DFT results

10^20 cm⁻³ Ga-doped germanium grown at a temperature of 900 °C | VASP (PBEsol with hybrid band edges) | common logarithm of the number of holes per cubic centimeter 20.00 | dopant supersaturation -0.464 eV
4H-SiC, doped with 10^20.7 cm⁻³ Al, grown at 2200 °C with anion share 1 | HSE06 defect energies in mass action (remark: in holes, at the solubility limit) | log10 doping limit (cm⁻³) 19.38
W-4Re (ε_glide = −1%, ε_normal = +0.5%) | VASP (PBE) with frozen cores | unstable stacking fault energy 2.06 J m-2 | tetragonal shear modulus C′ 158 GPa | Peierls–Nabarro stress 0.866 GPa
YOF (P21/c) | r²SCAN+D4 | magnetic moment per atom 0.00 Bohr magnetons per atom
GeSe(0001) surface (R-3m, No. 166) | r²SCAN+D4 | IP 4.60 eV [observed: GeSe (orthorhombic (GeS-type, Pnma)): ionisation energy 5.47 eV (photoemission)]
K2SnTeO6 (R3) | r²SCAN | calculated E_gap 3.33 eV
MoS2: monolayer MoS2 with 2 Mo and 1 Pd added, structure 692ebd | r²SCAN | net change in energy since the start -3.75 eV
Si: silicon with 3 N added, in charge state +1, structure 04274c | Our DFT code (PBEsol) | net change in energy since the start -0.28 eV
Pd/Ru(0001) surface (T = 250 °C, p = 100 Pa) | VASP (RPBE) (remark: counted from water less hydrogen) | energy of O(ads) 1.70 eV
PbThF8 (P-1), gap: HSE06, wavelength: 589, thickness: 500 | PBE with spin-orbit coupling, by independent particles and with the shift to HSE06's gap, at long wavelengths | static refractive index (independent-particle approximation with spin-orbit coupling) 1.69 | long-wavelength birefringence in the independent-particle approximation with spin-orbit coupling 0.023
TiS3 (P21/m) | vdW-DF-cx | heat of formation -1.10 eV atom⁻¹
La2GdAcO6 (Pm) | r²SCAN | magnetic moment per atom 0.00 Bohr magnetons per atom
Rb2Na5O2Cl3 (I4/mmm, No. 139) | r²SCAN | atomic volume 22.0 Å³ per atom
CrGa4 (Im-3m), (110) surface, another cut, no spin | r²SCAN+rVV10 | specific surface energy 1.84 J m-2
YAuSi (P63mc, No. 186) | GGA-PBE | volumetric mass density 8.37 g cm⁻³ | energy above the lowest-energy combination of other phases -71 meV/atom | atomization energy per atom 4.78 eV atom⁻¹ | density of states at the Fermi energy 0.45 per eV per atom
TlMgCl3 (Pnma, No. 62) | r²SCAN+U, scaled to measurement | Mn²⁺ emission energy (r2SCAN+U) 1.80 eV
Ra2CeO4 (Pbam, No. 55) | r²SCAN | atomic volume 19.7 Å³ per atom
NpTe2 (Immm, No. 71) | r²SCAN | heat of formation -1.26 eV atom⁻¹
BaGaGeH (P3m1) | r²SCAN | heat of formation -0.62 eV atom⁻¹
BaAuSn (Pnma), (211) surface | r²SCAN (remark: perhaps lowered by a distortion) | specific surface energy 0.41 J m-2
chalcopyrite CuBS2 | r²SCAN+rVV10 | atomic volume 13.9 Å³ per atom
+0.6%-strained InP with carbon doping of 4×10¹³ cm⁻³ | VASP (r²SCAN) (remark: the next with an even envelope) | ΔE to the next level 27.7 meV
KAg2 (P63/mmc), (10-10) surface | r²SCAN | specific surface energy 0.32 J m-2
β-Ga2Se3 (Cc) | HSE06+D3 | atomic volume 23.8 Å³ per atom [observed: volume 24.56 Å³/atom (diffraction)]